Computed values

Formula  Symmetry  Method  Atomic volume [Å³ per atom]  measured
Nb  #70  SevenNet-l3i5 (machine-learned potential)  18.7  Nb (Im-3m): volume = 17.98 Å³/atom (diffraction)